Calculated properties

crystal & symmetry & measured & functional & formation enthalpy [eV/atom] \\
\hline
In₃Ga₄AlSe₁₂S₈ & P2 & - & r2SCAN+rVV10 & -0.49 \\
BaSrBiI & R3m & - & r2SCAN+rVV10 & -1.52 \\
Ba₃La₂Ge₂Te₄ & R3m & - & r2SCAN+rVV10 & -1.62 \\
HfZrCu₂ & P1 & - & r2SCAN meta-GGA & -0.15 \\
RbBiO₃ & Pm3̄m & - & r2SCAN+rVV10 & -1.26 \\
NaY₂RuIrH₁₂ & R3m & - & r2SCAN meta-GGA & -0.58 \\
Tm₃S₄ & Cmmm & - & r2SCAN meta-GGA & -2.37 \\
InNb4O5F & P4/mmm & - & r2SCAN meta-GGA & -2.29 \\
Na2BiTi2TaO3F12 & Cc & - & r2SCANh & -3.29 \\
InGaN₂ & Pna2₁ & - & r2SCAN+rVV10 & -0.42 \\
Rb₂WO₃(SeO₃) & Pnma & - & HSE06 hybrid DFT & -1.77 \\
PdGa & P2₁3 & formation enthalpy -143.2 kJ/mol (powder, direct synthesis calorimetry) & r2SCAN meta-GGA & -0.66 \\
CsAu₂Cd₂ & I4/mmm & - & r2SCAN+rVV10 & -0.21 \\
RuIr₂ZnGa₂Ge₂ & Pnn2 & - & r2SCAN meta-GGA & -0.37 \\
Co₃Ir & Pm3̄m & - & r2SCAN meta-GGA & 0.02 \\
Zr2Nb2In & P4/nmm & - & r2SCAN meta-GGA & -0.16 \\